Benchmark for Y2Mo4O15 (P21/c)

Volume
- calculated, r²SCAN: 15.93 Å³/atom
- calculated, LDA: 15.06 Å³/atom
- calculated, r2SCAN0: 15.71 Å³/atom
- calculated, SCAN: 15.78 Å³/atom
- calculated, optB86b-vdW: 15.81 Å³/atom
- calculated, vdW-DF-cx: 15.79 Å³/atom
- calculated, PBE+U: 16.74 Å³/atom
- calculated, r2SCAN+D4: 15.7 Å³/atom
- calculated, PBE: 16.73 Å³/atom
- calculated, revTPSS: 16.27 Å³/atom
- calculated, PBEsol: 15.8 Å³/atom
- calculated, HSE06: 16.22 Å³/atom
- calculated, LAK: 16.15 Å³/atom
- calculated, r2SCAN+rVV10: 15.55 Å³/atom
- lab: 15.79 Å³/atom (293 K, diffraction)

Band gap
- calculated, revTPSS: 3.43 eV
- calculated, HLE17, on the r2SCAN structure: 3.37 eV
- calculated, LDA: 3.35 eV
- calculated, PBEsol: 3.32 eV
- calculated, r2SCAN with its own U and V, on the r2SCAN structure: 4.36 eV
- calculated, r²SCAN: 3.76 eV
- calculated, HSE06: 4.80 eV
- calculated, optB86b-vdW: 3.31 eV
- calculated, r2SCAN0, on the r2SCAN structure: 5.84 eV
- calculated, TASK, on the r2SCAN structure: 4.16 eV
- calculated, PBE: 3.33 eV
- calculated, HISS, on the r2SCAN structure: 5.50 eV
- calculated, PBE0: 5.72 eV
- calculated, HSEsol: 4.92 eV
- lab: 3.5 eV (monoclinic, powder, UV-vis diffuse reflectance)